Calculated properties

Y2Te4O11 (space group C2/c, no. 15) by DFT-r2SCAN → V/N 14.6 Å^3/atom
Hf3CuN (space group Cmcm, no. 63), (130) surface plane by DFT-r2SCAN → surface energy 2.00 J/m²
Sc2N (space group R-3m, no. 166) by DFT-r2SCAN → K_0 106 GPa
CaNdMnTiO6 (space group Pc, no. 7) by r2SCAN+U (remark: without LO-TO splitting) → maximum zone-center phonon frequency (no LO-TO splitting) 740 1/cm
Ge8Se7S (space group P-1, no. 2), Ag_i center by the study of a defect in DD-RSH-CAM (with r2SCAN+rVV10's lattice and size correction) → donor ionisation energy E_C − E_D calculated with DD-RSH-CAM 0.07 eV, min(E_T − E_V, E_C − E_T) for the deepest defect level in DD-RSH-CAM 0.07 eV
L10 NbIr, (201) surface plane by r2SCAN+rVV10 → surface energy 3.11 J/m²
ZnMnTi2O6 (space group R3) by r2SCAN+U → K_0 184 GPa
SmCrO3 (space group Pnma) by DFT-r2SCAN (remark: 4f moments left out) → highest magnetic moment on any atom 2.34 μ_B, volume magnetization μ_0M 0.00 T, energy by which FM order is favored over the best competing order -48 meV per magnetic atom
Ti16Fe15Bi (space group Fm-3m, no. 225) by DFT-r2SCAN → calculated E_gap 0.00 eV
antiperovskite Ca3PbN, (100) surface plane by RPBE (remark: on the Ca2N side of (100), next to Ca, N and Pb) → RPBE dissociative adsorption energy of N2 (adjacent fragments) 0.15 eV
Hg3Cd8MnTe12 (space group P1, no. 1) by r2SCAN+rVV10 → V/N 34.3 Å^3/atom
Ta4W (space group I4/m), (231) surface by DFT-PBEsol → WF 4.27 eV
Gd3YO6 (space group R-3), (11-23) surface by DFT-r2SCAN → surface energy 1.29 J/m²
BaHI (space group P4/nmm, no. 129) by DFT-HSE06 → V/N 29.2 Å^3/atom; vs measured: volume = 28.73 Å³/atom (diffraction)
Nd2CdSb4 (space group P-4m2), (111) surface by r2SCAN+rVV10 → surface energy 0.88 J/m²
Ca3GaN3 (space group P21/c, no. 14) by DFT-r2SCAN → enthalpy of formation -0.95 eV per atom
Ba16Hf3Ti12SiO48 (space group Cm, no. 8), spin-unpolarized by DFT-HSE06 → V/N 13.2 Å^3/atom
Hf27C18N10 (space group P3m1, no. 156), spin-unpolarized by DFT-r2SCAN → V/N 12.2 Å^3/atom
CsAg (space group R-3m, no. 166), (0001) surface plane by the study of adsorption in HSE06 (starting from r2SCAN's structures) → adsorption energy E_ads of COOH calculated with the HSE06 hybrid functional -1.05 eV, E_ads(COOH) − E_ads(HCOO) (HSE06) 1.828 eV, adsorption energy E_ads of HCOO calculated with the HSE06 hybrid functional -2.88 eV
MnIr2 (space group Cm, no. 8) by DFT-r2SCAN → enthalpy of formation -0.28 eV per atom
Cr4GeS8 (space group F-43m, no. 216) by DFT-HSE06 → calculated E_gap 0.84 eV
ErCo2Si2 (space group I4/mmm), (001) surface, no spin by DFT-r2SCAN → surface energy 1.90 J/m²
AlB2-type ScZn2 by DFT-r2SCAN → enthalpy of formation -0.41 eV per atom
La2GeH2 (space group I4/mmm, no. 139) by DFT-r2SCAN → net magnetization 0.00 μB per atom